| Compound | Space group | System | experiment | Theory | Remark | Computed energy gap [eV] |
|---|---|---|---|---|---|---|
| In3Ga2As5 | C2 | +2.4% biaxial strain in the (100) plane | - | r2SCANh | - | 0.48 |
| Pb2ZrSnO6 | P4/mmm | - | - | evGW@r2SCAN | - | 2.64 |
| Al₆MgSc | P4/mmm | - | - | WC | - | 0.00 |
| Hf₃N₂Ti | Amm2 | (001)-plane biaxial strain: +1% | - | DFT-r2SCAN | - | 0.00 |
| Al₃ReSi₂Zr₃ | P-62m | +1% [0001] uniaxial strain | - | DFT-HSE06 | - | 0.00 |
| InBi | Fm-3m | - | - | DFT-HSE06 | - | 0.00 |
| TeTi₃ | Pm-3n | +2% [001] uniaxial strain | - | DFT-r2SCAN | - | 0.00 |
| AuCdKS₂ | P2/c | +1% [100] uniaxial strain | - | DFT-r2SCAN | - | 2.41 |
| NiPt₃Si₄Sr₂ | P-4m2 | - | - | DFT-r2SCAN | - | 0.00 |
| S₄Te₂Ti₂V | P3m1 | same cell size and shape as W₂VS₄Te₂ | - | HSE06+D3(BJ) | - | 0.00 |
| Fe₃Se₄ | C2/m | - | band gap = 0 eV (metallic, no gap) | LAK | - | 0.00 |
| CuBS2 | I-42d | -0.8% biaxial strain in the (100) plane | CuBS2 (I-42d): optical gap = 3.61 eV (at an unstated temperature, by diffuse reflectance, on a powder) | DFT-HSE06 | - | 2.71 |
| Sc6LuGaO | F-43m | - | - | DFT (LDA) | - | 0.00 |
| CdF₄H₂ | C2/m | under 7.5 GPa | - | DSH | - | 10.47 |
| Cu2ZnSnS4 | I-4 | at 16 GPa | - | DFT-PBEsol | - | 0.57 |
| Ti3S2Te4 | P3m1 | - | - | rev-vdW-DF2 | - | 0.00 |
| RhTi₃W₂ | I4/mmm | I4/mmm ordering, 67% unlike pairs | - | DFT-r2SCAN | - | 0.00 |
| OZr₃ | P6₃22 | (0001)-plane biaxial strain: -1% | - | DFT-PBEsol | - | 0.00 |
| AgSbS2 | R-3m | - | AgSbS2 (phase not stated): band gap = 1.72 eV | mBJ | - | 0.66 |
| CoPd₆Ta | P-6m2 | same cell size and shape as TaNbPd₆ | - | DFT-HSE06 | - | 0.00 |
| Zr5SSe9 | P3m1 | at 4.5 GPa | - | HISS | - | 0.68 |
| AgCuNi | Imma | under 4.5 GPa | - | HISS | - | 0.00 |
| CdHgSSe | P3m1 | - | - | TPSS | doubtful: the gap is so narrow that the bands may be crossed or inverted | 0.02 |
| CHg₂LaOs₂ | P4/mmm | - | - | DFT-HSE06 | - | 0.00 |